Computed values

According to r2SCAN, Ba5AsP7 (space group Cm) (on the lattice of Ca5AsP7) has a theoretical lowest direct band-gap energy E_dir of 0.571 eV.
According to HSE06, Ca2Ag8ZnHg (space group P-6m2) (on the lattice of Sr2Ag8ZnHg) has a theoretical bandgap of 0.0 eV.
In experiments on LaSe (Fm-3m), the bulk modulus is 74 GPa (powder, synchrotron X-ray diffraction in a diamond anvil cell). According to PBEsol, rock-salt lanthanum monoselenide (space group Fm3̄m) has a B0 of 78 GPa.
At the PBEsol level, monoclinic InGaRbCsO₄ (space group P2/m) shows a lowest q = 0 optical phonon frequency ν_opt (minus sign if imaginary) of 49.09 1/cm, an average ε∞ of 4.430 and a directionally averaged long-wavelength refractive index of 2.105.
At the r2SCAN level, triclinic Cu₃As₂O₈ (space group P1̄) (remark: not the ground state) shows a lowest q = 0 optical phonon frequency ν_opt (minus sign if imaginary) of 90.96 1/cm.
At the HSE06 level, hexagonal Ni₃Ge (space group P6₃/mmc) shows a mean atomic volume of 11 Å³/atom.
According to OFR2, SnPb2CGe2 (space group I-4m2) has an electronic DOS in a window of about ±0.2 eV centered on the Fermi energy of 0.260 states/eV per atom.
At the PBEsol level, cubic InCu₄Re (space group F4̄3m) shows a mean atomic volume of 13 Å³/atom.